Calculated properties

compound  space group  method  remark  result  lab value
Rb2TeI6  Fm-3m  PBE+D3  -  lattice parameter a 11.572 Å  -
cubic silicon pyrophosphate  No. 205  LAK  -  lattice parameter a 7.644 Å  a = 7.475 Å (cubic)
ottemannite tin sesquisulfide  No. 62  B3LYP  it relaxed far from the starting structure  lattice parameter a 9.800 Å; cell length b 3.818 Å; unit cell dimension c 15.653 Å  a = 8.864, b = 3.747, c = 14.02 Å (diffraction, on the paper's own axes)
LaTi2Al20  No. 227  DFT (r2SCAN)  -  lattice parameter a 14.653 Å  a = 14.771 Å (298 K, diffraction)
sodium (Na)  No. 229  vdW-DF3-opt2  -  lattice parameter a 4.151 Å  a = 4.291 Å (bcc, 293 K)
Ba2GaSe4  No. 14  rev-vdW-DF2  -  lattice parameter a 13.241 Å; cell length b 6.444 Å; unit cell dimension c 20.600 Å; β 104.51 deg  a = 13.239, b = 6.431, c = 20.643 Å (single crystal, single-crystal X-ray diffraction, on the paper's own axes)
Ta5Ge3  No. 140  HSEsol  -  lattice parameter a 6.575 Å; unit cell dimension c 11.939 Å  a = 6.6, c = 12.01 Å (α, tetragonal)
chalcopyrite copper gallium diselenide  No. 122  DFT (r2SCAN)  -  lattice parameter a 5.606 Å; unit cell dimension c 11.099 Å  a = 5.618 Å
rock-salt NaF  Fm-3m  vdW-DF-cx  -  lattice parameter a 4.688 Å  a = 4.62 Å (298 K, x-ray diffraction)
B1 lanthanum monotelluride  -  DFT (r2SCAN)  -  lattice parameter a 6.494 Å  a = 6.43 Å (NaCl structure, X-ray powder diffraction)
Heusler alloy Ru2TiGe  -  revTPSS  -  lattice parameter a 6.019 Å  a = 6.034 Å (polycrystal, 300 K, powder X-ray diffraction)
orthorhombic SiS2  Ibam  PBE0  -  lattice parameter a 6.277 Å; cell length b 10.973 Å; unit cell dimension c 5.558 Å  a = 5.564 Å (structure determination, on the paper's own axes)
orthorhombic barium bromide  -  SCAN  -  lattice parameter a 8.291 Å; cell length b 4.977 Å; unit cell dimension c 9.966 Å  a = 8.276, b = 4.956, c = 9.919 Å (quoted from Brackett et al., on the paper's own axes)
hcp Tb  P63/mmc  revPBE  -  lattice parameter a 3.679 Å; unit cell dimension c 5.729 Å  a = 3.6, c = 5.7 Å (cph)
Yb2Ni12P7  No. 174  hybrid DFT (HSE06)  -  lattice parameter a 8.992 Å; unit cell dimension c 3.623 Å  a = 9.051, c = 3.658 Å (diffraction)
Ba6SbB3S12  No. 14  BLYP  it relaxed far from the starting structure  lattice parameter a 13.420 Å; cell length b 21.725 Å; unit cell dimension c 8.861 Å; β 102.71 deg  -
LiTi2O4 spinel  -  r2SCAN+D3  -  lattice parameter a 8.351 Å  a = 8.405 Å (spinel, powder X-ray diffraction)
α-samarium  No. 166  RPBE  -  lattice parameter a 3.715 Å; unit cell dimension c 26.741 Å  a = 3.629, c = 26.2 Å (hexagonal axes, X-ray diffraction)
Cu2MgSiS4  Pmn21  revPBE+D3  -  lattice parameter a 7.450 Å; cell length b 6.309 Å; unit cell dimension c 6.120 Å  a = 7.563, b = 6.448, c = 6.179 Å (single crystal, single-crystal X-ray diffraction, on the paper's own axes)
cubic MnV2O4  -  HSEsol  -  lattice parameter a 8.430 Å  a = 8.518 Å (cubic spinel, 298 K)
monoclinic strontium chromate  -  MS2  -  lattice parameter a 6.727 Å; cell length b 7.405 Å; unit cell dimension c 8.584 Å; β 126.38 deg  a = 7.065, b = 7.376, c = 6.741 Å (monazite-type, P21/n setting, powder XRD, on the paper's own axes)
B2 HoRh  -  HSEsol  -  lattice parameter a 3.347 Å  a = 3.388 Å (diffraction)
dinickel boride (Ni2B)  No. 140  DFT (PBE)  -  lattice parameter a 4.973 Å; unit cell dimension c 4.267 Å  a = 4.98, c = 4.24 Å (CuAl2 type (C16))
B2 NiGa  -  RPBE  -  lattice parameter a 2.945 Å  a = 2.87 Å (B2)